high quartz (silica), ε = +1% along [0001], all other strain components zero / non-SCC DFTB (tight binding) (remark: without LO-TO splitting) / highest zone-center phonon frequency 1200 cm-1; vs expt.: unstrained SiO2 (P42/mnm): highest zone-centre phonon 966.2 cm⁻¹ (Raman)
γ-TiAl [P4/mmm], at 9 GPa / EAM (force field) (remark: without LO-TO splitting) / highest zone-center phonon frequency 468 cm-1
IrNiCu [P3m1, trigonal] / MACE-MPA-0 (machine-learned potential) (remark: without LO-TO splitting) / highest zone-center phonon frequency 239 cm-1
InGa2P3 [P3m1, trigonal], +1.5% (0001) biaxial strain / DFT (PBEsol) (remark: without LO-TO splitting) / highest zone-center phonon frequency 363 cm-1
ordered AlP0.5Sb0.5 [R3m, rhombohedral] / DFT (PBEsol) (remark: without LO-TO splitting) / highest zone-center phonon frequency 414 cm-1
Cd2GaTaBi4 [Pmm2] / PET-OMat-S (machine-learned potential) (remark: without LO-TO splitting) / highest zone-center phonon frequency 164 cm-1
platinum ditelluride (PtTe2), atomically thin sheet / MS2 (remark: without LO-TO splitting) / highest zone-center phonon frequency 189 cm-1
ordered Mg0.25Zn0.75O [I-42m, tetragonal], +3% (100) biaxial strain / PET-OMat-S+D3(BJ) (machine-learned potential) (remark: without LO-TO splitting) / highest zone-center phonon frequency 530 cm-1
B2NAs [P-6m2] / GFN1-xTB (tight binding) (remark: doubtful: it relaxed to a cell whose proportions differ from the given one's by over 8%; without LO-TO splitting) / highest zone-center phonon frequency 1300 cm-1
Sn4Ge3C3 [Imm2, orthorhombic] / MACE-MPA-0 (machine-learned potential) (remark: doubtful: it relaxed to a cell whose proportions differ from the given one's by over 8%; without LO-TO splitting) / highest zone-center phonon frequency 479 cm-1
NiAl2 [I4/mmm, tetragonal], sheared by +6.75% between the [001] and [100] axes / PW91 (remark: without LO-TO splitting) / highest zone-center phonon frequency 447 cm-1
zinc silicon nitride (ZnSiN2) [R3m, rhombohedral], under uniaxial strain of -2.25% in the [11-20] direction / DFT (PBEsol) (remark: without LO-TO splitting) / highest zone-center phonon frequency 1007 cm-1
Ca2ZrSnO6 [P4/mmm, tetragonal] / revPBE (remark: without LO-TO splitting) / highest zone-center phonon frequency 780 cm-1
MgZn3S2Se2 [P3m1, trigonal] / MACE-MPA-0 (machine-learned potential) (remark: without LO-TO splitting) / highest zone-center phonon frequency 346 cm-1
Ti3SiS8 [C2/m, monoclinic] / SevenNet-0 (machine-learned potential) (remark: without LO-TO splitting) / highest zone-center phonon frequency 385 cm-1
ordered In0.5Ga0.5Te [I4/mcm, tetragonal], +3.6% (001) biaxial strain / CHGNet 0.3.0 (machine-learned potential) (remark: without LO-TO splitting) / highest zone-center phonon frequency 181 cm-1
ordered Sn0.5Si0.5O2 [Cmmm, orthorhombic], -0.5% (010) biaxial strain / SevenNet-l3i5 (machine-learned potential) (remark: without LO-TO splitting) / highest zone-center phonon frequency 810 cm-1
GaAl2Sb3 [I-4m2, tetragonal] / DFT (r2SCAN) (remark: without LO-TO splitting) / highest zone-center phonon frequency 340 cm-1
AgCuAl2 [P2/m, monoclinic], +1.2% (001) biaxial strain / EAM (force field) (remark: doubtful: it relaxed to a cell whose proportions differ from the given one's by over 8%; without LO-TO splitting) / highest zone-center phonon frequency 312 cm-1
cupric oxide (CuO) [P4_2/mmc, tetragonal] / PET-OMAD-S (machine-learned potential) (remark: without LO-TO splitting) / highest zone-center phonon frequency 528 cm-1; vs expt.: CuO (monoclinic (tenorite), C2/c): highest zone-centre phonon 625 cm⁻¹ (powder, 300 K, Raman spectroscopy)
SnGe2SiO8 [C2/m, monoclinic] / DFT (PBEsol) (remark: without LO-TO splitting) / highest zone-center phonon frequency 816 cm-1
ordered Al0.75In0.25 [I4/mmm, tetragonal], +1% (001) biaxial strain / PET-OMat-S (machine-learned potential) (remark: without LO-TO splitting) / highest zone-center phonon frequency 236 cm-1
ScSn2TaO6 [Pmm2, orthorhombic] / DFT (PBE) (remark: without LO-TO splitting) / highest zone-center phonon frequency 776 cm-1
delta′-niobium nitride [P6_3/mmc, hexagonal], +3% (0001) biaxial strain / PET-OMat-S (machine-learned potential) (remark: without LO-TO splitting) / highest zone-center phonon frequency 627 cm-1